Simulation summary

Task: estimate the SevenNet-l3i5 (machine-learned potential) result for cubic IrRhZnAl (space group F4̄3m).
Answer: longitudinal speed of sound in a polycrystal 4.877 km/s, transverse speed of sound in a polycrystal 2.233 km/s and elastic Debye temperature 312.5 K

Q: What does DFT-PBEsol give for Hg3ZnSeTe3 (space group Pmm2) (+2.4% biaxial strain in the (001) plane, other dimensions held) (remark: without LO-TO splitting)?
A: The highest zone-center phonon frequency is 165 cm-1.

Task: estimate the DFT-HSE06 result for Sn4S3Te (space group C2/m) (on the lattice of Pb4S3Te).
Answer: calculated smallest direct gap 0.307 eV

Task: estimate the DFT-r2SCAN result for tetragonal Cs₃Au₂Br (space group P4/mmm) (remark: doubtful).
Answer: mean electron effective mass 0.42 m_e

Task: estimate the SCAN result for cubic ScNiCuAl (space group F4̄3m).
Answer: density of states within about 0.2 eV of the Fermi level 0.538 states/eV per atom and mean Fermi velocity 5.074 10⁵ m/s

Task: estimate the optB86b-vdW result for A15 Cr3Pt (space group Pm-3n) (at 6 GPa).
Answer: volume 12.2 Å³/atom
In the lab, Cr3Pt (Pm-3n) at ambient pressure shows a volume of 13.08 Å³/atom (diffraction).

Q: What does DFT-r2SCAN give for monoclinic PtPdPb (space group C2/m)?
A: The lowest optical phonon at the zone centre (negative if imaginary) is 48.06 cm⁻¹.

Q: What does DFT-HSE06 give for orthorhombic KSnH (space group Ama2)?
A: The volume is 28.2 Å³/atom.

Q: What does DFT-r2SCAN give for triclinic Mg₂Zn₃CdO₆ (space group P1)?
A: The mean distance from Cd to its 4 nearest neighbours is 2.175 Å.

Task: estimate the DFT-HSE06 result for orthorhombic Hf₆Nb₂VIn₃ (space group Cmmm).
Answer: net magnetic moment 0.19 μB/atom

Task: estimate the r2SCAN+D3(BJ)-ATM result for monoclinic Rb₅TlC₂O₆F₂ (space group Pm).
Answer: mean electronic relative permittivity 2.546 and long-wavelength refractive index (mean over directions) 1.596

Q: What does PET-OMat-S (machine-learned potential) give for tetragonal Rh₂Cu₃ (space group I4/mmm) (at a pressure of 8 GPa) (remark: without LO-TO splitting)?
A: The highest zone-center phonon frequency is 266 cm-1.

Task: estimate the DD-r2SCANH result for trigonal Hf₃Pt₂SSe₉ (space group P3m1).
Answer: calculated smallest direct gap 1.657 eV

Q: What does r2SCAN+D3(BJ) give for monoclinic CsKTl₂O₂ (space group Cm) (remark: doubtful)?
A: The hole mass (harmonic mean over directions) is 2.214 m_e.

Task: estimate the rVV10 result for trigonal Ti₃S₂Se₄ (space group P3m1) (+1% (0001) biaxial strain) (remark: without LO-TO splitting).
Answer: highest zone-center phonon frequency 329 cm-1

Q: What does r2SCAN+D3(BJ) give for triclinic K₃Ga₃SeS₂Te₃ (space group P1)?
A: The calculated band gap is 0.17 eV.